TlSbTeO6 [P312] / r2SCAN / unit cell dimension a 5.261 Å / c lattice constant 6.278 Å / density ρ 6.066 g/cm^3 / average distance from each atom to its closest neighbor 2.053 Å / min. Te–1NN distance 1.944 Å / distance from Te to its farthest first-shell neighbor 1.944 Å
HfZrV10 [C2/m, monoclinic], -0.8% (001) biaxial strain / r2SCAN / unit cell dimension a 8.915 Å / b-axis lattice constant 6.118 Å / c lattice constant 6.854 Å / density ρ 7.321 g/cm^3 / average distance from each atom to its closest neighbor 2.525 Å / min. Zr–1NN distance 2.703 Å
n = 3 Ruddlesden–Popper Sr4Ti3O10, +0.5% (001) biaxial strain / r2SCAN / unit cell dimension a 3.924 Å / c lattice constant 28.05 Å / density ρ 5.028 g/cm^3 / average distance from each atom to its closest neighbor 2.108 Å / min. Ti–1NN distance 1.939 Å / distance from Ti to its farthest first-shell neighbor 1.984 Å; vs experiment: unstrained Sr4Ti3O10 (Ruddlesden-Popper n=3, I4/mmm): a = 3.9 Å
Zn5S2SeTe2 [Cm, monoclinic], +1% (001) biaxial strain / HSE06 / unit cell dimension a 13.68 Å / b-axis lattice constant 4.124 Å / c lattice constant 9.964 Å / density ρ 4.977 g/cm^3 / average distance from each atom to its closest neighbor 2.434 Å / min. Zn–1NN distance 2.350 Å
CdAlSbS [R3m, rhombohedral] / r2SCAN / unit cell dimension a 4.284 Å / c lattice constant 20.64 Å / density ρ 4.453 g/cm^3 / average distance from each atom to its closest neighbor 2.463 Å
Ag2InBS4 [I-4, tetragonal] / r2SCAN / unit cell dimension a 5.658 Å / c lattice constant 10.11 Å / density ρ 4.820 g/cm^3 / average distance from each atom to its closest neighbor 2.165 Å / min. S–1NN distance 1.940 Å / distance from S to its farthest first-shell neighbor 1.940 Å
SrHOI [P6_3mc, hexagonal], pressure: 1.5 GPa / r2SCAN / unit cell dimension a 4.222 Å / c lattice constant 11.34 Å / density ρ 4.393 g/cm^3 / average distance from each atom to its closest neighbor 1.871 Å / min. O–1NN distance 0.968 Å / distance from O to its farthest first-shell neighbor 0.968 Å
tristrontium aluminate (Sr3Al2O6) [I4/mmm, tetragonal] / r2SCAN / unit cell dimension a 3.750 Å / c lattice constant 20.17 Å / density ρ 4.833 g/cm^3 / average distance from each atom to its closest neighbor 2.035 Å
Be2SnGeP4 [I-4, tetragonal] / HSE06 / unit cell dimension a 5.284 Å / c lattice constant 10.62 Å / density ρ 3.732 g/cm^3 / average distance from each atom to its closest neighbor 2.234 Å / min. Be–1NN distance 2.170 Å / distance from Be to its farthest first-shell neighbor 2.198 Å
RhNi2Al3 [P4/mmm, tetragonal] / r2SCAN / unit cell dimension a 2.904 Å / c lattice constant 8.724 Å / density ρ 6.798 g/cm^3 / average distance from each atom to its closest neighbor 2.503 Å
In2GaN3 [P-3m1, trigonal], pressure: 10 GPa / r2SCAN / unit cell dimension a 3.147 Å / c lattice constant 7.744 Å / density ρ 8.534 g/cm^3 / average distance from each atom to its closest neighbor 2.206 Å / min. In–1NN distance 2.264 Å / distance from In to its farthest first-shell neighbor 2.280 Å
SiO2 [Ibam] / HSE06 / unit cell dimension a 5.017 Å / b-axis lattice constant 10.91 Å / c lattice constant 8.952 Å / density ρ 2.443 g/cm^3 / average distance from each atom to its closest neighbor 1.609 Å; vs experiment: SiO2 (hexagonal quartz-like): density = 2.65 g/cm³
ScCu4Sn [F-43m] / r2SCAN / unit cell dimension a 7.042 Å / density ρ 7.948 g/cm^3 / average distance from each atom to its closest neighbor 2.626 Å / mean Cu–neighbor distance (6 nearest neighbors) 2.490 Å
RbAlPH [P6_3mc, hexagonal] / HSE06 / unit cell dimension a 3.969 Å / c lattice constant 12.77 Å / density ρ 2.753 g/cm^3 / average distance from each atom to its closest neighbor 2.107 Å / min. Al–1NN distance 1.660 Å / distance from Al to its farthest first-shell neighbor 1.660 Å
RhCu2Ga [P4/mmm, tetragonal], +3% uniaxial deformation along [110] / r2SCAN / unit cell dimension a 3.647 Å / density ρ 9.716 g/cm^3 / average distance from each atom to its closest neighbor 2.536 Å / min. Cu–1NN distance 2.536 Å / distance from Cu to its farthest first-shell neighbor 2.653 Å / mean transverse normal strain -0.858 %
TiZrSnSe6 [R3, rhombohedral] / r2SCAN+rVV10 / unit cell dimension a 6.476 Å / c lattice constant 18.57 Å / density ρ 5.405 g/cm^3 / average distance from each atom to its closest neighbor 2.607 Å
magnesium hexafluorostannate (MgSnF6) [P312, trigonal] / r2SCAN / unit cell dimension a 4.943 Å / c lattice constant 4.709 Å / density ρ 4.284 g/cm^3 / average distance from each atom to its closest neighbor 1.977 Å
CaSnP2O8 [C2/m, monoclinic] / HSE06 / unit cell dimension a 8.069 Å / b-axis lattice constant 5.271 Å / c lattice constant 7.221 Å / density ρ 3.771 g/cm^3 / average distance from each atom to its closest neighbor 1.633 Å / cell angle beta (conventional cell) 90.79 degrees
NaAg3TiS4 [P-43m, cubic] / r2SCAN / unit cell dimension a 6.023 Å / density ρ 3.972 g/cm^3 / average distance from each atom to its closest neighbor 2.452 Å
YScIn2N4 [P2/m, monoclinic], -1.2% (001) biaxial strain / r2SCAN / unit cell dimension a 5.580 Å / b-axis lattice constant 3.306 Å / c lattice constant 5.813 Å / density ρ 6.894 g/cm^3 / average distance from each atom to its closest neighbor 2.307 Å / min. N–1NN distance 2.283 Å
antifluorite sodium selenide / PBEsol / unit cell dimension a 6.762 Å / density ρ 2.684 g/cm^3 / average distance from each atom to its closest neighbor 2.928 Å / mean Se–neighbor distance (8 nearest neighbors) 2.928 Å; vs experiment: a = 6.81 Å (fluorite, X-ray diffraction), density = 2.58 g/cm³ (CaF2 type)
Ga2S2Te [I41md], +1.5% biaxial strain in the (110) plane / r2SCAN / unit cell dimension a 7.158 Å / c lattice constant 10.38 Å / density ρ 4.137 g/cm^3 / average distance from each atom to its closest neighbor 2.358 Å / min. Te–1NN distance 2.562 Å / distance from Te to its farthest first-shell neighbor 2.562 Å
Ti3Mo3Ge2Si [P-62m, hexagonal], -2% uniaxial deformation along [0001] / r2SCAN / unit cell dimension a 7.029 Å / c lattice constant 3.208 Å / density ρ 7.316 g/cm^3 / average distance from each atom to its closest neighbor 2.561 Å / min. Ge–1NN distance 2.632 Å / distance from Ge to its farthest first-shell neighbor 2.719 Å
BaMgPd2Zn2 [P-3m1, trigonal] / r2SCAN / unit cell dimension a 4.431 Å / c lattice constant 7.588 Å / density ρ 6.502 g/cm^3 / average distance from each atom to its closest neighbor 2.777 Å
WSnO4 [Pnna], +1% biaxial strain in the (001) plane / HSE06 / unit cell dimension a 5.706 Å / b-axis lattice constant 11.82 Å / c lattice constant 4.996 Å / density ρ 7.224 g/cm^3 / average distance from each atom to its closest neighbor 1.882 Å / min. Sn–1NN distance 2.188 Å; vs experiment: WSnO4 (Pnna): a = 5.627, b = 11.649, c = 4.997 Å (diffraction, on the paper's own axes)
D022 NbGa3, -0.8% uniaxial deformation along [001] / r2SCAN / unit cell dimension a 3.796 Å / c lattice constant 8.651 Å / density ρ 8.048 g/cm^3 / average distance from each atom to its closest neighbor 2.684 Å / min. Ga–1NN distance 2.684 Å / distance from Ga to its farthest first-shell neighbor 2.877 Å; vs experiment: unstrained NbGa3 (D022, I4/mmm): a = 3.78, c = 8.71 Å
Sc2MnRu2Sn [P-3m1, trigonal] / r2SCAN / unit cell dimension a 4.575 Å / c lattice constant 5.534 Å / density ρ 7.708 g/cm^3 / average distance from each atom to its closest neighbor 2.746 Å
InGaS3 [Cmc2_1, orthorhombic], -0.75% (010) biaxial strain / r2SCAN+D3(BJ) / unit cell dimension a 3.734 Å / b-axis lattice constant 19.35 Å / c lattice constant 6.109 Å / density ρ 4.225 g/cm^3 / average distance from each atom to its closest neighbor 2.321 Å / min. Ga–1NN distance 2.223 Å; vs experiment: InGaS3 (Cmc21): a = 3.811, b = 19.06, c = 6.194 Å (on the paper's own axes)
OsRuFe2P8 [C2/m] / HSE06 / unit cell dimension a 9.979 Å / b-axis lattice constant 5.606 Å / c lattice constant 7.606 Å / density ρ 6.706 g/cm^3 / average distance from each atom to its closest neighbor 2.249 Å / cell angle beta (conventional cell) 130.8 degrees
MoAs2 [C2/m], +1.5% uniaxial strain along [001] / r2SCAN / unit cell dimension a 9.075 Å / b-axis lattice constant 3.312 Å / c lattice constant 7.854 Å / density ρ 7.971 g/cm^3 / average distance from each atom to its closest neighbor 2.540 Å / min. Mo–1NN distance 2.579 Å; vs experiment: MoAs2 (C2/m): a = 9.07, b = 3.3, c = 7.73 Å (powder, X-ray diffraction, on the paper's own axes)
In4PAsSb2 [R3m, rhombohedral], pressure: 2 GPa / r2SCAN / unit cell dimension a 4.388 Å / c lattice constant 43.12 Å / density ρ 5.602 g/cm^3 / average distance from each atom to its closest neighbor 2.648 Å / min. In–1NN distance 2.545 Å / distance from In to its farthest first-shell neighbor 2.802 Å
Hf3Te2 [I4/mmm, tetragonal] / r2SCAN+D3(BJ) / unit cell dimension a 3.682 Å / c lattice constant 18.19 Å / density ρ 10.65 g/cm^3 / average distance from each atom to its closest neighbor 2.936 Å; vs experiment: a = 3.684, c = 17.901 Å (cell quoted from ICSD entry 75936)